Calculated properties

- zirconia (ZrO₂) (space group P4₂/nmc), -1% uniaxial strain along [001]: DFT (LDA) calculated smallest direct gap 3.924 eV; vs experimental value: ZrO2 (tetragonal, P42/nmc): smallest direct gap 5.87 eV (film, nanostructure, 5 nm layers in Al2O3 nanolaminate, Al2O3 absorption subtracted, optical transmission and reflection)
- HfRuIrAl (space group F-43m): HSE03 calculated smallest direct gap 0.528 eV
- anosovite-type tantalum(V) nitride: HSE03+SOC calculated smallest direct gap 2.288 eV
- NaCl-type sodium bromide, -2% uniaxial strain along [110]: DFT (PBEsol) calculated smallest direct gap 4.035 eV; vs experimental value: unstrained NaBr (Fm-3m): band gap 7.1 eV
- ordered Mg₀.₂₅Cd₀.₇₅S₀.₇₅Se₀.₂₅ (space group P3m1), at 1 GPa: DFT (r2SCAN) calculated smallest direct gap 1.569 eV
- F2 Se2 Sr2 Zn1 (space group P4̄m2): GW (G0W0@r²SCAN) calculated smallest direct gap 3.786 eV
- F6 In1 Na1 Sn1 (space group P312), +1% biaxial strain in the (0001) plane, other dimensions held: hybrid DFT (HSE06) calculated smallest direct gap 4.725 eV, energy relative to the unstrained cell 0.700 meV/atom, mean in-plane stress, positive in tension 0.565 GPa
- NaCu3O2 (space group P-3m1): hybrid DFT (HSE06) calculated smallest direct gap 2.600 eV
- Mg2Zn3O5 (space group I4/mmm), +1% biaxial strain in the (001) plane: hybrid DFT (HSE06) calculated smallest direct gap 4.411 eV; vs experimental value: Zn0.6Mg0.4O (alloy, wurtzite, P63mc): optical gap 4.35 eV (film, 298 K, approximate, excitonic absorption edge, barrier layers, optical transmittance)
- Br1 Cl4 I1 Na2 S1 (space group I4): Hartree-Fock calculated smallest direct gap 9.254 eV
- BaBe2P2 (space group P-3m1): TPSS (remark: doubtful: the gap is so narrow that the bands may be crossed or inverted) calculated smallest direct gap 0.531 eV
- SnGeBi2Se5 (space group R3m): hybrid DFT (HSE06) (remark: doubtful: the gap is so narrow that the bands may be crossed or inverted) calculated smallest direct gap 0.280 eV
- Ag1 Cu1 Hg1 S4 Sn1 (space group I4̄), +0.5% biaxial strain in the (100) plane: B3LYP calculated smallest direct gap 1.021 eV
- cubic silicon nitride: hybrid DFT (HSE06) calculated smallest direct gap 4.806 eV; vs experimental value: band gap 5.05 eV
- Hg2GeTe4 (space group I-42m): hybrid DFT (HSE06) calculated smallest direct gap 1.172 eV; vs experimental value: Hg2GeTe4 (I-4): band gap 0.4 eV (polycrystal, Goldsmid-Sharp estimate from the measured Seebeck maximum)
- ordered Mg₀.₂Cd₀.₈Se (space group I4̄m2): hybrid DFT (HSE06) calculated smallest direct gap 1.817 eV